Calculations on Hg2 Mg2 S1 Se3 (P3m1) with GGA-PBEsol (remark: without LO-TO splitting) yield a highest zone-center phonon of 343 cm⁻¹. With SOGGA, we obtain for Hf2ZnN (P63/mmc) (remark: without LO-TO splitting) a highest zone-center phonon of 572 cm⁻¹. With HSE, we obtain for Mg1 Zn1 Zr1 (P4/nmm) ((001)-plane biaxial strain: +3.6%) a lowest optical phonon at the zone centre (negative if imaginary) of 94.41 cm⁻¹. Calculations on L21 MnPd2In ((001)-plane biaxial strain: -1.5%) with HSE yield a theoretical band gap of 0.00 eV. Calculations on calcium thioaluminate (CaAl2S4) (I422) with GGA-PBEsol yield a lowest optical phonon at the zone centre (negative if imaginary) of 74.63 cm⁻¹, a mean electronic relative permittivity of 5.276, a long-wavelength refractive index (mean over directions) of 2.297 and a birefringence (extraordinary less ordinary index) of 0.131. Calculations on Cd3 Pb1 Se4 (Pm-3m) with r²SCAN yield a density of states within about 0.4 eV of the Fermi level of 0.124 states/eV per atom and a highest zone-centre vibration of the computed cell of 143.7 cm⁻¹. Calculations on Ba1 Bi2 O3 S3 (Cm) with GGA-PBEsol (remark: doubtful: the gap is so narrow that the bands may be inverted) yield a hole mass (harmonic mean over directions) of 1.630 m_e. Calculations on Al1 As1 Ga1 N1 (Pmn21) (lattice parameters set to GaAlNP values) with vdW-DF-C09 yield a density of states within about 0.2 eV of the Fermi level of 0.087 states/eV per atom. Calculations on Ag1 In1 Se1 Te1 (Cc) with MACE-MPA-0+D3(BJ) (machine-learned potential) yield a shear modulus (Hill average) of 11.04 GPa, a Young's modulus (Hill average) of 30.56 GPa, a highest zone-centre vibration of the computed cell of 196.4 cm⁻¹, a Poisson's ratio (Hill average) of 0.384, a longitudinal speed of sound in a polycrystal of 3.172 km/s and a transverse speed of sound in a polycrystal of 1.375 km/s. With GGA-PBEsol, we obtain for Ba1 Pd1 Si2 (R-3m) (remark: without LO-TO splitting) a highest zone-center phonon of 286 cm⁻¹. With MS0, we obtain for Cs2 Mg2 Sn1 Te4 (C2/m) a formation energy of -0.91 eV per atom. Calculations on Cd5 Se3 Te2 (R3m) with r²SCAN yield a lowest optical phonon at the zone centre (negative if imaginary) of 21.24 cm⁻¹. As measured, Ag2Al (P63/mmc) has a resistivity of 29.7 μΩ cm (298 K). With GGA-PBEsol, we obtain for Ag2Al (P-62m) a phonon-limited resistivity at 300 K of 6.5 μΩ cm. Calculations on ScAl4As5 (I-4) with GGA-PBEsol yield a lowest optical phonon at the zone centre (negative if imaginary) of 86.94 cm⁻¹. With rSCAN, we obtain for Al1 B2 Ga1 P4 (Amm2) (remark: doubtful: it includes the strain energy of another functional's geometry) a formation energy of -0.30 eV per atom. Measurements on KYS2 (R-3m) find a band gap of 4.01 eV (doped, band edge in photoluminescence excitation). Calculations on KYS2 (P-3m1) (on the lattice of KBiS2) with revPBE0 yield a theoretical band gap of 4.33 eV.